Simulation summary

crystal & symmetry & system & theory & remark & result & measured \\
\hline
TiCaO2Se & Amm2 & pressure: 10 GPa & DFT (PBE) & doubtful & unit-cell parameter c 5.538 Å & - \\
CuGeSTe & R3m & - & DFT (PBEsol) & - & atomic volume 18.9 A^3/atom & - \\
ordered SnNCl0.75Br0.25 & - & two-dimensional crystal, fixed Ti4N4Cl3Br cell & hybrid DFT (HSE06) & doubtful & EA 3.89 eV & - \\
2H delafossite CuYO2 & - & - & PET-OMAD-S (machine-learned potential) & - & atomic volume 15.0 A^3/atom & - \\
FePt2Ni9 & P4/mmm & - & DFT (PBE) & - & density of states within about 0.4 eV of the Fermi energy 1.212 states/eV per atom; near-E_F spin polarization -54.45 %; largest single-site spin moment (m_max) 2.809 Bohr magnetons & - \\
SnCdI4 & C2/m & - & DFT (LDA) & without LO-TO splitting & ω_max(Γ) 146 1/cm & - \\
spinel cadmium selenochromite & Fd-3m & - & DFT (r2SCAN) & doubtful: it includes the strain energy of another functional's geometry & ΔE_f -0.83 eV atom⁻¹ & - \\
Fe2CrHf & P4/mmm & -1.2% [001] uniaxial strain & DFT (PBEsol) & without LO-TO splitting & ω_max(Γ) 282 1/cm & - \\
antiperovskite GaNi3N & - & fixed Mn3GaN cell & AM05 & - & density of states within about 0.2 eV of the Fermi energy 0.384 states/eV per atom; largest single-site spin moment (m_max) 0.000 Bohr magnetons & - \\
NbSi3C2Ge2 & Amm2 & - & PET-OMat-S (machine-learned potential) & doubtful: it relaxed to a cell whose proportions differ from the given one's by over 8% & atomic volume 16.0 A^3/atom & - \\
ZrHf2Cr3N6 & Amm2 & - & DFT (PBE) & - & magnetic moment 0.67 Bohr magnetons per atom & - \\
ordered Sn0.25Ge0.5Si0.25O2 & P3 & - & DFT (PBEsol) & - & atomic volume 18.4 A^3/atom & - \\
RuScGe & P-62m & - & DFT (r2SCAN) & - & atomic volume 16.2 A^3/atom & - \\
ordered InP0.5As0.25Sb0.25 & P-4m2 & - & MACE-MPA-0 (machine-learned potential) & - & ΔE_f -0.19 eV atom⁻¹ & - \\
Pb3Ag2 & P-3m1 & - & PBE+D3(BJ) & - & minimum optical phonon frequency ω_min at the Γ point (imaginary modes negative) 42.53 1/cm & - \\
AlNi7Tm2As3 & I-4m2 & - & DFT (PBE) & - & atomic volume 14.8 A^3/atom & - \\
ScGe2SbSe5 & P3m1 & -0.75% equibiaxial strain in (0001) & DFT (LDA) & - & electron band mass 0.58 m_0 & - \\
SiC & P3m1 & - & DFT (r2SCAN) & - & electron band mass 0.35 m_0 & SiC (α, P63mc): electron mass 0.62 m_e (weighted average over directions) \\
LiAg3O2 & Ibam & +2.25% biaxial strain in the (001) plane, other dimensions held & DFT (PBEsol) & - & energy difference ΔE with respect to the unstrained lattice 6.403 meV per atom; avg. in-plane stress (+ = tension) 3.499 GPa & - \\
ordered GaP0.5Sb0.25As0.25 & Cm & - & GFN1-xTB (tight binding) & - & atomic volume 24.3 A^3/atom & - \\
SnGe2SiS5 & Cm & - & rSCAN & - & calculated direct gap E_g,dir 1.303 eV & - \\
copper monoxide & P4_2/mmc & +1% [110] uniaxial strain & PET-MAD-S 1.6 (machine-learned potential) & without LO-TO splitting & ω_max(Γ) 544 1/cm & unstrained CuO (monoclinic (tenorite), C2/c): highest zone-centre phonon 625 cm⁻¹ (powder, 300 K, Raman spectroscopy) \\
PbSnI4 & R-3m & - & r2SCAN+rVV10 & - & elastic modulus C33 19.37 GPa; elastic modulus C44 6.03 GPa; Poisson's ratio (Hill) 0.287 & - \\
MoWAl & Imm2 & - & PET-OMat-S (machine-learned potential) & - & atomic volume 15.7 A^3/atom & - \\
NiPtFeMn & Cmmm & - & AM05 & - & magnetic moment 1.67 Bohr magnetons per atom & - \\
lithium fluoride & - & pressure: 10 GPa & PET-OMat-S (machine-learned potential) & - & atomic volume 7.4 A^3/atom & LiF (Fm-3m) at ambient pressure: volume 8.17 Å³/atom (diffraction) \\
B2 cobalt monoaluminide & Pm-3m & - & DFT (LDA) & - & atomic volume 11.0 A^3/atom & - \\
InCu2Ag & F-43m & pressure: 6 GPa & DFT (LDA) & - & calculated energy band gap 0.00 eV & - \\
CoHgPt2O4 & P2/m & - & PBE+rVV10L & doubtful & density of states within about 0.2 eV of the Fermi energy 0.599 states/eV per atom & - \\
TiGe3O8 & Immm & - & DFT (PBE) & - & calculated energy band gap 1.62 eV & - \\
Sb2V2P3Cl3 & Pmm2 & at 0.5 GPa & MACE-MPA-0 (machine-learned potential) & - & atomic volume 23.8 A^3/atom & - \\
Co7Sc4Ge6 & Im-3m & uniaxial [111] strain of +1.6%, laterally clamped & rev-vdW-DF2 & - & density of states within about 0.4 eV of the Fermi energy 0.589 states/eV per atom & - \\